{"formula": "BaSrZrPbO6", "sg": "No. 216", "xc": "HSE06@PBE", "calculated Eg^dir [eV]": 4.321}
{"formula": "GaAl3O6", "sg": "Pm", "case": "+2.4% biaxial strain in the (001) plane, other dimensions held", "xc": "HSE06@PBE", "calculated Eg^dir [eV]": 4.622, "observed": "GaAl3O6 (alloy, R-3c): band gap = 7.88 eV (film, XPS energy-loss onset)"}